crystal	space group	functional	result	observed
hcp zinc	-	GGA-PBEsol	volume 14.1 Å³/atom	volume = 15.21 Å³/atom (diffraction)
Al3B5N8	Pmm2, No. 25	rev-vdW-DF2	length of lattice vector a 2.704 angstrom; b-axis lattice constant 6.264 angstrom; cell parameter along the c axis 9.694 angstrom; density 2.498 g/cm^3; avg. NN distance rNN 1.525 angstrom	-